First-principles data

At the GW (G0W0@PBE) level, Ga2CS (R3m, No. 160) shows a calculated band gap of 1.46 eV.
At the PBE level, TaNbN2 (P-6) shows a density of 10.88 g/cm³, a mean distance to the nearest neighbour of 2.088 Å, a lattice constant a of 5.230 Å, a lattice constant c of 5.834 Å and a mean distance from the Nb site to its 6 nearest neighbours of 2.177 Å.
According to PBEsol, ZrTi3V2N6 (Pmm2) (+1.6% biaxial strain in the (001) plane) has a density of states within about 0.4 eV of the Fermi level of 0.600 states/eV per atom, an energy relative to the unstrained cell of 8.541 meV/atom and a mean in-plane stress, positive in tension of 8.904 GPa.
At the PBEsol level, TaNb2VO10 (P-4, No. 81) (remark: doubtful) shows a mean electron effective mass of 1.05 m_e.
At the PBE level, AuIn (P-3m1, No. 164) shows a density of states within about 0.2 eV of the Fermi level of 0.381 states/eV per atom.
According to HSE06, rock-salt tin(II) telluride has a calculated smallest direct gap of 0.250 eV. Experimentally, it has a band gap of 0.2 eV.
At the r2SCAN level, V3Ga (vanadium-gallium) (Cmmm, No. 65) shows a density of states within about 0.2 eV of the Fermi level of 0.904 states/eV per atom and a mean Fermi velocity of 3.250 10⁵ m/s.
According to PBEsol, CaPbHf2O6 (P4/mmm, No. 123) has a lowest optical phonon at the zone centre (negative if imaginary) of -142.3 cm⁻¹.
According to optB86b-vdW, rock-salt SiC (Fm-3m) (remark: doubtful: it includes the strain energy of another functional's geometry) has a formation energy of 0.45 eV/atom. Experiment gives SiC (cubic, beta, F-43m) a formation enthalpy of -65.3 kJ/mol (298.15 K).
According to PBE, B1 indium monoselenide has a lattice constant a of 5.923 Å, a density of 6.194 g/cm³ and a mean distance to the nearest neighbour of 2.962 Å. In the lab, InSe (phase not stated) shows a density of 5.55 g/cm³.
According to revPBE, CoNi3Si8 (Pmmm, No. 47) (shear strain of +3.38% between the [001] and [100] directions) has a density of states within about 0.4 eV of the Fermi level of 0.178 states/eV per atom.
According to PBE+D3(BJ), MgZnO2 (Cm) (at 6 GPa) has a hole mass (harmonic mean over directions) of 0.919 m_e.
According to PBEsol, SnSi3Ge4 (I-42m, No. 121) (shear strain of +2.4% between the [001] and [110] directions) has a calculated band gap of 0.30 eV.
At the PBEsol level, RuNbO4 (Cmmm, No. 65) (under biaxial strain of +1% in the (001) plane) shows a longest distance from Nb to its first shell of neighbours of 2.011 Å and a strain normal to the (001) plane of -1.491 %.
At the PBE level, Ti2Nb3VN6 (Cm, No. 8) (under biaxial strain of -2% in the (001) plane) shows a lattice constant a of 9.544 Å, a lattice constant b of 4.229 Å, a lattice constant c of 6.178 Å, a density of 7.140 g/cm³, a mean distance to the nearest neighbour of 2.080 Å and a shortest distance from N to its first shell of neighbours of 2.030 Å.
According to r2SCAN+SOC, PbGe (F-43m, No. 216) has a calculated band gap of 0.00 eV.
According to r2SCAN, LiAuSb (P4/nmm, No. 129) ((100)-plane biaxial strain: -3%, cell clamped out of plane) has a mean distance to the nearest neighbour of 2.733 Å, a shortest distance from Li to its first shell of neighbours of 2.729 Å and a longest distance from Li to its first shell of neighbours of 3.254 Å.
According to GW (G0W0@PBE), Ga2SeS (P-6m2, No. 187) (under biaxial strain of -3.6% in the (0001) plane) has a calculated band gap of 2.50 eV.
At the LDA level, InScZnO4 (R3m, No. 160) (uniaxial strain ∥ [11-20]: +2%) shows a calculated smallest direct gap of 1.869 eV.
According to LDA, Ta3Co3Ge2Si (P-6, No. 174) has a calculated band gap of 0.00 eV.
At the HSE06 level, Cr2SbTe (P-6m2) (+1.2% biaxial strain in the (0001) plane) shows a net magnetic moment of 1.75 μB/atom.
According to PBE, Pt2NiCu3 (P-3m1, No. 164) has a volume of 13.3 Å³/atom.
According to SevenNet-0 (machine-learned potential), CdSnO3 (cadmium metastannate) (C2/m, No. 12) has a volume of 14.2 Å³/atom.
At the rSCAN level, TaPdGe (P4/nmm, No. 129) (with the lattice vectors of VPdGe) shows a density of states within about 0.2 eV of the Fermi level of 0.545 states/eV per atom.
According to LDA, Ta3W3C4 (P3m1, No. 156) has a density of states within about 0.4 eV of the Fermi level of 0.419 states/eV per atom.
According to PET-MAD-S 1.6 (machine-learned potential), Li2SbVO6 (R-3, No. 148) has a volume of 9.7 Å³/atom.
According to PET-OMat-S (machine-learned potential), Ba2Sn3 (Immm, No. 71) (under biaxial strain of +1.6% in the (010) plane) has an energy relative to the unstrained cell of 3.577 meV/atom and a mean in-plane stress, positive in tension of 0.912 GPa.
According to PBE+D3(BJ), InB3N4 (Imm2) has a density of 3.698 g/cm³, a mean distance to the nearest neighbour of 1.526 Å, a lattice constant a of 2.688 Å, a lattice constant b of 13.28 Å, a lattice constant c of 5.113 Å and a mean distance from the In site to its 3 nearest neighbours of 1.885 Å.
According to PET-MAD-S 1.6 (machine-learned potential), InAlN2 (C2/m, No. 12) has a volume of 10.6 Å³/atom.
According to SevenNet-l3i5 (machine-learned potential), double perovskite tricalcium tungstate (under biaxial strain of -0.8% in the (001) plane) has a volume of 13.2 Å³/atom. In the lab, unstrained Ca3WO6 (P21/c) shows a volume of 12.91 Å³/atom (diffraction).
At the LDA level, MoReS4 (P-6m2, No. 187) shows a density of states within about 0.2 eV of the Fermi level of 0.600 states/eV per atom.
At the PBEsol level, B27 titanium monosilicide (under an applied pressure of 5 GPa) shows a longest distance from Si to its first shell of neighbours of 2.712 Å and a change in volume of -2.989 %.